1. h-scandium nitride (No. 194): PET-OMat-S (machine-learned potential) (remark: without LO-TO splitting) highest optical phonon frequency at Γ 492 cm⁻¹ [measured: ScN (Fm-3m): highest zone-centre phonon = 340.7 cm⁻¹ (film, spectroscopic ellipsometry)]
2. TiZr₂HfO₈ (No. 21), biaxial ε_∥ = +3%, (001) plane: LAK (remark: doubtful) average electron effective mass 1.11 m_e
3. Mg₂MnS₃ (No. 119): PBE magnetic moment 0.00 μB per atom
4. anatase titanium dioxide, biaxial ε_∥ = -2%, (110) plane: PET-OMat-S (machine-learned potential) (remark: without LO-TO splitting) highest optical phonon frequency at Γ 620 cm⁻¹ [measured: unstrained TiO2 (anatase, I41/amd): highest zone-centre phonon = 639 cm⁻¹ (powder, Raman)]
5. WCrCuS₄ (No. 10): MACE-MPA-0 (machine-learned potential) atomic volume 20.1 Å³ per atom
6. MgSrBaO₃ (No. 44): CHGNet 0.3.0 (machine-learned potential) lowest zone-center optical phonon frequency (negative if imaginary) -111.7 cm⁻¹
7. Nb₂Sr₃S₇ (No. 12), under 1.5 GPa pressure: PET-MAD-S 1.6 (machine-learned potential) atomic volume 23.2 Å³ per atom
8. MgBaLi₂P₂O₈ (No. 147): SevenNet-0 (machine-learned potential) ΔH_f -2.66 eV per atom
9. YSc3InN5 (Imm2): r2SCAN average electron effective mass 0.34 m_e
10. HfSnSiO₆ (No. 3), biaxial ε_∥ = -2%, (001) plane: MACE-MPA-0 (machine-learned potential) strain-induced change in total energy 4.468 meV/atom, average of the two in-plane principal stresses (tension taken as positive) -1.748 GPa
11. wurtzite zinc telluride, starting prototype: wurtzite: RPBE computed bandgap 1.50 eV [measured: ZnTe (P63mc): band gap = 2.3 eV (nanostructure, micro-photoluminescence of single nanowires at room temperature)]
12. CuNiCo (No. 156): PBE atomic volume 11.2 Å³ per atom
13. Zr3HfO8 (R-3m): PBE computed bandgap 3.37 eV
14. ordered PtS₀.₅Se₁.₅ (No. 156), ε_[112̄0] = +1.2%, uniaxial: PBE+D3(BJ) atomic volume 19.2 Å³ per atom
15. cubic SrTiO3 (Pm-3m), -3% biaxial strain in the (111) plane: PBE average electron effective mass 0.53 m_e [measured: SrTiO3 (Pm-3m): electron mass = 1.8 mₑ (roughly, a density-of-states mass, at light doping, below 9 K, from the electronic specific heat, on Nb-doped single crystals)]
16. Na₆CTe (No. 187): PET-MAD-S 1.6 (machine-learned potential) ΔH_f 0.09 eV per atom
17. Zr₂TiN₃ (No. 164): PBEsol atomic volume 11.0 Å³ per atom
18. TaSbS₅ (No. 6): PBE mass density 3.011 g cm⁻³, mean nearest-neighbour distance 2.321 angstrom, length of lattice vector a 6.785 angstrom, b-axis length 3.755 angstrom, lattice parameter c 10.17 angstrom, angle β between the conventional lattice vectors a and c 99.72 deg
19. ordered CdS₀.₇₅Se₀.₂₅ (No. 12), biaxial ε_∥ = -1.5%, (001) plane: SCAN (remark: doubtful: the gap is so narrow that the bands may be crossed or inverted) computed bandgap 0.14 eV
20. Al₂YLuO₆ (No. 121): SevenNet-l3i5 (machine-learned potential) atomic volume 10.1 Å³ per atom
21. Hf₂InLiO₆ (No. 146), ε_[0001] = +2%, uniaxial: MACE-MPA-0 (machine-learned potential) atomic volume 12.7 Å³ per atom
22. ordered Ge₀.₂₅Si₀.₇₅ (No. 8), ε_[001] = -1%, uniaxial: GFN1-xTB (tight binding) (remark: doubtful: the gap is so narrow that the bands may be inverted) average electron effective mass 0.33 m_e
23. MoWTe4, sheet, +1.5% biaxial strain in its plane: optB88-vdW computed bandgap 0.85 eV
24. Mg3Sb2 (P-3m1): PBEsol (remark: without LO-TO splitting) highest optical phonon frequency at Γ 246 cm⁻¹
25. Al₅Cu₄Ni (No. 12): PBE mean Ni-site bond distance (CN = 10) 2.517 angstrom
26. TiWZr₂O₈ (No. 6): PBEsol (remark: doubtful) ΔH_f -2.94 eV per atom
27. TiZrHf₂O₈ (No. 111), biaxial ε_∥ = -1%, (001) plane: LDA average electron effective mass 1.92 m_e
28. PdPtSi₂ (No. 31), under 12 GPa pressure: r2SCAN density of states within about 0.2 eV of the Fermi energy 0.213 states/eV per atom
29. ordered HfS₁.₅Te₀.₅ (No. 156): rev-vdW-DF2 atomic volume 23.5 Å³ per atom
30. TiMo2NbO8 (Cmm2): PBE density of states within about 0.4 eV of the Fermi energy 0.440 states/eV per atom
31. GaInMn₆C₂ (No. 123), biaxial ε_∥ = -3%, (001) plane: PBE density of states within about 0.2 eV of the Fermi energy 0.648 states/eV per atom, spin polarisation near the Fermi level -47.26 %, highest spin moment of any atom 2.545 Bohr magnetons, average of the two in-plane principal stresses (tension taken as positive) -16.27 GPa
32. ordered Hf₀.₂₅Zr₀.₇₅S₂ (No. 123), under 5 GPa pressure: PBEsol length of lattice vector a 4.310 angstrom, lattice parameter c 12.19 angstrom, mass density 5.199 g cm⁻³, mean nearest-neighbour distance 2.635 angstrom